Crystal; Symmetry; Case; Method; Remark; Result; experiment
Hf3Zr; Pmm2; neutral Hf vacancy (site 3 of 3), 32-atom cell; r²SCAN; -; N(E) within ~0.4 eV of EF 0.843 states/eV per atom; -
wurtzite gallium mononitride; -; (10-10) surface plane, 8.4 Å film; GGA-PBE; -; VBM depth below vacuum 5.65 eV; "GaN (P63mc): ionisation energy = 7.5 eV (p-type; sum of electron affinity and band gap)"
K2MgH2F2; I4/mmm; (001) surface, 19.9 Å film; GGA-PBE; doubtful: it includes the strain energy of another functional's geometry; E_surf 0.11 J/m^2; -
Sr2HfRuO6; I4/m; Na(Sr), 1 in 6; SevenNet-0 (machine-learned potential); -; substitution energy E_sub 2.79 eV; -
BiNbC2; R3m; sheet, 3 layers; GGA-PBE; doubtful; E_vac − EF 5.78 eV; -
ordered PtGe0.5Si0.5; Pmma; (100) surface plane, 7.5 Å film; GGA-PBE; -; E_vac − EF 4.92 eV; -
TiW; P21/m; (001) surface plane, 20.5 Å film; LDA; -; E_vac − EF 3.65 eV; -
In2BiTe3; P-3m1; (10-10) surface plane, 15.3 Å film; GGA-PBEsol; doubtful; N(E) within ~0.2 eV of EF 0.325 states/eV per atom; -
CuSbS2 (copper antimony disulphide); Pmn21; -; GGA-PBE; doubtful: it includes the strain energy of another functional's geometry; formation energy from the elements -0.16 eV atom⁻¹; CuSbS2 (Pnma): formation enthalpy = -119 kJ/mol (298 K, EMF)
Ta3S5Te; Cm; ultrathin sheet, 2 layers; PBE+D3(BJ); doubtful; E_vac − EF 5.28 eV; -
ordered Mg0.5Zn0.5SiN2; Pc; Zn(Mg)[0], 32-atom cell, from the pure elements; LDA; doubtful: it includes the strain energy of another functional's geometry; E_form 1.56 eV; -
Al3B5As8; Cm; -; r2SCAN+rVV10; -; N(E) within ~0.4 eV of EF 0.067 states/eV per atom; -
NbSiAs; P4/nmm; (100) surface plane, 7.0 Å film; r²SCAN; -; E_vac − EF 4.50 eV; -
Nb2CP; P63/mmc; Mo substituting for Nb, 1 in 16; GGA-PBEsol; -; substitution energy E_sub 1.26 eV; -
CaMnFeAs2; I-4m2; (100) surface, 3.8 Å film; GGA-PBEsol; -; E_vac − EF 4.34 eV; -
GaAlNAs; P3m1; (11-20) surface, 3.6 Å film; LDA+SOC; -; VBM depth below vacuum 5.69 eV; -
monoclinic gallium sesquioxide; -; (100) surface plane, 17.9 Å film; GGA-PBEsol; -; electron affinity (EA) 4.86 eV; electron affinity = 4 eV (single crystal, (100) face, photoemission spectroscopy)
Cs2O (dicesium oxide); R-3m; -; PET-OMat-S+D3(BJ) (machine-learned potential); doubtful: it relaxed to a cell whose proportions differ from the given one's by over 8%; cell volume per atom 33.8 Å^3/atom; volume = 33.10 Å³/atom (diffraction)
BiInH6; P4/mmm; -; LDA; -; N(E) within ~0.4 eV of EF 0.110 states/eV per atom; -
ZrNBr; Pmmn; neutral Br vacancy, 24-atom cell; r2SCAN+D3(BJ); -; "mean radial shift ⟨Δr⟩ of the defect's first neighbours (negative if inward) 0.054 Å; largest displacement magnitude among host-lattice atoms 0.106 Å"; -
Na2IrO3 (sodium iridate); C2/m; -; GGA-PBEsol; -; "N(E) within ~0.4 eV of EF 0.484 states/eV per atom; spin polarization near the Fermi level -38.61 %; maximum site-projected spin moment 0.598 μ_B"; ordered moment = 0.22 μB (single crystal, for Ir, single-crystal neutron diffraction)
Zr2Ni; I4/mcm; -; MACE-MPA-0 (machine-learned potential); -; cell volume per atom 18.7 Å^3/atom; volume = 18.32 Å³/atom (diffraction)
In2O3 (diindium trioxide); C2/m; -; r²SCAN; -; cell volume per atom 13.3 Å^3/atom; In2O3 (R-3c): volume = 12.61 Å³/atom (diffraction)
α-trigermanium tetranitride; -; Vac(N)[0] (site 3 of 4), 28-atom cell; PW91; doubtful; "net spin magnetisation per cell 0.391 μ_B; maximum site-projected spin moment 0.070 μ_B"; -
Mg5Zn2Se7; Immm; -; r²SCAN; doubtful; hole conductivity effective mass (directional harmonic mean) 0.529 mₑ; -
BN; P-6m2; sheet, 1 layer; r2SCAN+rVV10; -; cleavage energy 0.35 J/m^2; -
Janus SnSSe; P3m1; ultrathin sheet, 3 layers; PET-OMat-S+D3(BJ) (machine-learned potential); -; cleavage energy 0.35 J/m^2; -
GaAl3N4; Cm; Si substituting for Ga (site 1 of 2), 1 in 4; GGA-PBEsol; -; "theoretical widest band gap in the vicinity of the Fermi level 3.533 eV; theoretical ε(lowest unoccupied) − ε(highest occupied) 0.000 eV"; GaAl3N4 (alloy, P63mc): band gap = 5.2 eV (film, doped, 295 K, photoluminescence)
Ga2S2Se; Cc; -; GGA-PBE; -; cell volume per atom 23.8 Å^3/atom; -
mullite-type Bi2Al4O9; -; Pb(Bi), 1 in 4; GGA-PBEsol; -; substitution energy E_sub 1.57 eV; -
CoAgAs2; P-3m1; (11-20) surface plane, 5.7 Å film; GGA-PBE; -; E_surf 0.84 J/m^2; -
ordered Sn1.5Ge0.5SiN4; Imm2; Vac(Sn)[0] (6-fold site), 28-atom cell; PBEsol0; doubtful: the moment doesn't fit the electron count, so bands are partly filled on this k-mesh; "theoretical widest band gap in the vicinity of the Fermi level 0.298 eV; theoretical ε(lowest unoccupied) − ε(highest occupied) 0.000 eV; net spin magnetisation per cell 3 μ_B; maximum site-projected spin moment 0.461 μ_B"; -